Ba4In2S5Te2 (P4/mbm): calculated and measured properties

Lattice constant a. Experiment gives 8.367 Å (X-ray diffraction at room temperature). Calculations give 8.482 Å with DFT-PBE.

Lattice constant c. Measurements give 11.04 Å (X-ray diffraction at room temperature). Calculations give 11.16 Å with DFT-PBE.